| Formula | Space group | System | measured | Method | Result |
|---|---|---|---|---|---|
| A7 P | R-3m | -3% biaxial strain in the (0001) plane | unstrained P (Cmce): volume 19.03 Å³/atom (293 K, diffraction) | rev-vdW-DF2 | volume 15.7 Å³ per atom |
| orthorhombic WFeO₄Cl | Pmmn | ferromagnetic alignment | - | rMS-RPBEl | net moment 0.71 μB per atom |
| orthorhombic Ni₃PdPtMn₅ | Amm2 | - | - | DFT (PBEsol) | density 9.642 g/cm³; mean distance to the nearest neighbour 2.538 Å; lattice constant a 3.228 Å; lattice constant b 4.015 Å; lattice constant c 20.00 Å; mean distance from the Mn site to its 12 nearest neighbours 2.660 Å |
| trigonal BiMnCsCl₆ | P312 | - | - | DFT (PBEsol) | elastic constant C44 6.18 GPa; largest spin moment on one atom 4.407 μB; magnetocrystalline anisotropy (positive for an easy axis) 0.020 meV/atom; magnetocrystalline anisotropy per volume (positive for an easy axis) 0.094 MJ/m³; orbital moment of the most magnetic element 0.004 μB; Poisson's ratio (Hill average) 0.343 |